DFT results

- ordered GdGa0.5Al0.5O3 (space group Cm, #8): MACE-MPA-0 (machine-learned potential) B_0 140 GPa
- TiPdGe (space group P-62m), -1.5% biaxial strain in the (0001) plane: PW91 DOS within ~0.2 eV of E_F 0.556 states/eV per atom
- rock salt ScP, external pressure of 16 GPa: MACE-MPA-0 (machine-learned potential) average volume per atom 17 Å^3/atom; vs observed: ScP (Fm-3m) at ambient pressure: volume 18.74 Å³/atom (diffraction)
- Al2Cu (space group C2/m), +1% biaxial strain in the (001) plane, other dimensions held: EAM (force field) strain energy 3.386 meV/atom, average of the two in-plane principal stresses (tension taken as positive) 3.949 GPa
- Cu2Au3Pd2Si3 (space group P2/m, #10): PBE computed VBM–CBM gap 0.0 eV
- H2NiO2 (space group P3m1): HSE06 (remark: not the ground state; doubtful: it includes the strain energy of another functional's geometry) energy difference ΔE with respect to the P-3m1 phase 255.7 meV/atom
- ordered Mg0.5Cd0.5HfO3 (space group R3, #146), sheared by +3.38% between the [0001] and [11-20] axes: PBE0@PBE computed lowest direct bandgap 6.133 eV
- rhombohedral MoS2, sheared by +2.25% between the [0001] and [11-20] axes: LDA (VWN) computed VBM–CBM gap 0.7 eV
- Cr3Se4 (space group C2/m), spins ferromagnetic: LDA total magnetic moment per atom 1.3 μB/atom
- ZnCa2O2Cl2 (space group I4/mmm, #139), external pressure of 10 GPa: PBEsol+D3 average electron effective mass 0.69 m_e
- AlRbO2 (space group Pna21, #33), under biaxial strain of -1% in the (001) plane: PBE strain energy 1.275 meV/atom, average of the two in-plane principal stresses (tension taken as positive) -1.137 GPa
- ordered CaZr0.5Ti0.5O3 (space group P4/mmm, #123): PBE (remark: without LO-TO splitting) top zone-centre optical mode 792 1/cm
- Ag3Ni (space group Pm-3m, #221): PBE Fermi velocity averaged over the Fermi surface 4.548 10⁵ m/s
- ZrWSn2S8 (space group C2/m), +2.25% shear strain between [010] and [001]: MACE-MPA-0 (machine-learned potential) strain energy 0.493 meV/atom, shearing stress (τ) 0.303 GPa
- HfW5N6 (space group C2/m): PBE DOS within ~0.4 eV of E_F 0.422 states/eV per atom
- Ni6PSn2 (space group P-62m, #189), constrained to the Ni6BSn2 lattice: PBE DOS at the Fermi level 0.230 states/eV per atom
- HgMgHF3 (space group Cmcm, #63): HSE03 computed lowest direct bandgap 4.572 eV
- CrSe2, 2D slab: PET-OMat-S (machine-learned potential) average in-plane Young's modulus of the sheet 28.99 N/m
- NbCl2Br2 (space group Cm): PET-OMat-S+D3(BJ) (machine-learned potential) (remark: without LO-TO splitting) top zone-centre optical mode 362 1/cm
- Ge3Si5 (space group P3m1): PBE0 (remark: doubtful: the step to a band edge, which was taken from another method's bands, may not hold here) computed VBM–CBM gap 1.5 eV
- SnTiBa2O6 (space group Pmm2, #25): r2SCAN (remark: doubtful) hole effective mass (harmonic mean over directions) 1.157 m_e
- orthorhombic VLaO3, under biaxial strain of -0.5% in the (001) plane: PBEsol DOS within ~0.4 eV of E_F 0.490 states/eV per atom, near-E_F spin polarization 95.46 %, largest on-site spin moment 1.709 μ_B; vs observed: unstrained VLaO3 (distorted perovskite, Pnma): ordered moment 1.3 μB (for V, neutron scattering)
- GeSiO4 (space group P321), -2.4% biaxial strain in the (0001) plane: PBE computed VBM–CBM gap 3.6 eV
- WAsI (space group P-6m2): LDA (VWN) DOS within ~0.2 eV of E_F 0.850 states/eV per atom
- Ga5AlN6 (space group P3m1), +1% uniaxial strain along [11-20], other dimensions held: PBEsol average electron effective mass 0.19 m_e
- PtTa3Si4 (space group Pm, #6), under biaxial strain of +1% in the (001) plane: MACE-MPA-0 (machine-learned potential) (remark: doubtful: it relaxed to a cell whose proportions differ from the given one's by over 8%) strain energy 1.272 meV/atom, average of the two in-plane principal stresses (tension taken as positive) 1.364 GPa
- wurtzite CdTe: HSE06 computed lowest direct bandgap 1.303 eV; vs observed: CdTe (P63mc): band gap 1.47 eV (film, UV-Vis absorption)
- Al2BiScO6 (space group R3, #146), uniaxial [0001] strain of +1.6%: PBEsol average volume per atom 10 Å^3/atom
- TiSiC2 (space group P3m1): PBEsol lattice parameter a 3.247 Å, lattice parameter c 5.052 Å, mass per unit volume 3.600 g/cc, average nearest-neighbor distance ⟨d_NN⟩ 1.916 Å
- Na7AgB4O10 (space group P1): PBE (remark: doubtful) hole effective mass (harmonic mean over directions) 9.040 m_e
- TiZr4C2N3 (space group I4/mmm, #139): r2SCAN average volume per atom 12 Å^3/atom
- La2YScO6 (space group P3m1): SevenNet-l3i5 (machine-learned potential) E_form -3.4 eV/atom